{"compound": "intermetallic V3Mo", "space_group": "P4/mmm", "method": "HISS+SOC", "volume [Å³ per atom]": 13.5}
{"compound": "NiAl2", "space_group": "Fm-3m", "method": "DFT (r2SCAN)", "volume [Å³ per atom]": 14.9}
{"compound": "ZrScInAl", "space_group": "I4/mmm", "method": "hybrid DFT (HSE06)", "volume [Å³ per atom]": 20.6}
{"compound": "magnesium indium sulfide (MgIn2S4)", "space_group": "P-42m", "method": "vdW-DF", "volume [Å³ per atom]": 27.3, "expt.": "MgIn2S4 (Fd-3m): volume 21.80 Å³/atom (diffraction)"}